{"compound": "O6ReV", "space_group": "#1", "method": "DFT (r2SCAN)", "computed min. direct gap [eV]": 1.39}
{"compound": "Cs2PtO3", "space_group": "Immm", "method": "DFT (r2SCAN)", "maximum local magnetic moment [μB]": 0.60, "spontaneous magnetization [T]": 0.00, "absolute DOS spin polarization at EF [%]": 0.0, "FM stabilisation energy against the most favourable competing order [meV per magnetic atom]": -7}
{"compound": "K5Na3Pt4As8", "space_group": "Pmm2", "method": "r2SCAN+rVV10", "average volume per atom [Å³ per atom]": 24.8}
{"compound": "Fe2La2NP2", "space_group": "#12", "method": "DFT (r2SCAN)", "average volume per atom [Å³ per atom]": 17.5}
{"compound": "Lu2YFe3Al3", "space_group": "R-3m", "method": "DFT (r2SCAN)", "maximum local magnetic moment [μB]": 2.69, "spontaneous magnetization [T]": 0.31, "absolute DOS spin polarization at EF [%]": 14, "FM stabilisation energy against the most favourable competing order [meV per magnetic atom]": -17}
{"compound": "AgFe2KTe4", "space_group": "#3", "method": "r2SCAN+rVV10", "maximum local magnetic moment [μB]": 3.32, "spontaneous magnetization [T]": 0.00, "FM stabilisation energy against the most favourable competing order [meV per magnetic atom]": -279.1}
{"compound": "L21 Au2InTi", "method": "DFT (PBE)", "mass density [g/cc]": 12.49, "energy above the convex hull of competing phases [meV/atom]": 74, "cohesive energy of the solid [eV per atom]": 3.72, "DOS at the Fermi level [per eV per atom]": 0.53}
{"compound": "TaReCo2B2", "space_group": "Pmn21", "system": "no spin", "method": "DFT (r2SCAN)", "E_f [eV per atom]": -0.47}
{"compound": "WPt2", "space_group": "Immm", "method": "DFT (r2SCAN)", "E_f [eV per atom]": -0.35}
{"compound": "CoAlB", "space_group": "P4/nmm", "method": "DFT (r2SCAN)", "average volume per atom [Å³ per atom]": 10.1}
{"compound": "SrCo2O6", "space_group": "P-31m", "method": "DFT (r2SCAN)", "maximum local magnetic moment [μB]": 1.08, "spontaneous magnetization [T]": 0.43, "absolute DOS spin polarization at EF [%]": 100, "FM stabilisation energy against the most favourable competing order [meV per magnetic atom]": 4}
{"compound": "Li2MnNiP2", "space_group": "#129", "method": "DFT (r2SCAN)", "mass density [g/cc]": 3.51, "energy above the convex hull of competing phases [meV/atom]": 81, "cohesive energy of the solid [eV per atom]": 3.63, "DOS at the Fermi level [per eV per atom]": 0.26}
{"compound": "CsYBeSe3", "space_group": "Cmcm", "method": "hybrid DFT (HSE06)", "computed VBM–CBM gap [eV]": 2.99}
{"compound": "CaNi2P2", "space_group": "#139", "method": "DFT (PBE)", "average volume per atom [Å³ per atom]": 14.4}
{"compound": "Cs4Hf3Se14", "space_group": "#15", "method": "r2SCAN+rVV10", "E_f [eV per atom]": -1.20}
{"compound": "I2OsTh2", "space_group": "#166", "method": "the learned potential PET-MAD, at its own relaxed structure and not DFT's", "MLIP-relaxed volume [Å³ per atom]": 34.11, "formation energy ΔEf with structures relaxed and evaluated by a machine-learned interatomic potential [eV per atom]": -1.109, "MLIP energy above competing phases (MLIP-relaxed structures) [meV/atom]": -87}
{"compound": "Ba2CrO6Ru", "space_group": "#225", "method": "DFT (r2SCAN)", "mass density [g/cc]": 6.93, "energy above the convex hull of competing phases [meV/atom]": 37, "cohesive energy of the solid [eV per atom]": 5.47}
{"compound": "cubic Cl3CsSn", "space_group": "#221", "method": "DFT (PBE)", "E_f [eV per atom]": -1.49}
{"compound": "At3Cr", "space_group": "#193", "method": "r2SCAN+rVV10", "maximum local magnetic moment [μB]": 3.15, "spontaneous magnetization [T]": 0.00, "FM stabilisation energy against the most favourable competing order [meV per magnetic atom]": -9}
{"compound": "AlCaF5", "space_group": "#20", "method": "DFT (r2SCAN)", "magnetic moment per atom [Bohr magnetons per atom]": 0.00}
{"compound": "CrOsRu", "space_group": "#40", "method": "DFT (r2SCAN)", "average volume per atom [Å³ per atom]": 13.4}
{"compound": "B2 RuV", "method": "DFT (r2SCAN)", "maximum local magnetic moment [μB]": 0.93, "spontaneous magnetization [T]": 0.35, "absolute DOS spin polarization at EF [%]": 70, "FM stabilisation energy against the most favourable competing order [meV per magnetic atom]": 43}
{"compound": "CCoY", "space_group": "#131", "method": "DFT (PBEsol)", "E_f [eV per atom]": -0.35}
{"compound": "Be2N3Re", "space_group": "#194", "method": "hybrid DFT (HSE06)", "computed min. direct gap [eV]": 2.47}
{"compound": "FeN2Si", "space_group": "#9", "method": "DFT (r2SCAN)", "E_f [eV per atom]": -0.73}
{"compound": "Ni4Sr", "space_group": "#166", "method": "DFT (r2SCAN)", "mass density [g/cc]": 5.34, "energy above the convex hull of competing phases [meV/atom]": 233, "cohesive energy of the solid [eV per atom]": 3.87}
{"compound": "TlSr2InCl6", "space_group": "Amm2", "method": "r2SCAN+rVV10", "mass density [g/cc]": 3.89, "cohesive energy of the solid [eV per atom]": 3.83}
{"compound": "cubic spinel Cr2CuO4", "measured": "Cr2CuO4 (I41/amd): volume 10.13 Å³/atom (295 K, diffraction)", "method": "DFT (PBE)", "average volume per atom [Å³ per atom]": 10.4}
{"compound": "Mn3Ni2O8", "space_group": "#212", "method": "r2SCAN+U", "E_f [eV per atom]": -1.60}
{"compound": "Ba2CsO10Ta3", "space_group": "#123", "method": "DFT (PBE)", "computed VBM–CBM gap [eV]": 2.11}
{"compound": "Sm3Pd3Bi4", "space_group": "I-43d", "system": "compare: mixture", "method": "DFT-LDA", "remark": "4f levels left out", "volume V calculated within the local density approximation (LDA) [Å³ per atom]": 23.72, "LDA formation energy [eV per atom]": -0.839}
{"compound": "K2NaSb", "space_group": "#194", "method": "DFT (r2SCAN)", "E_f [eV per atom]": -0.59}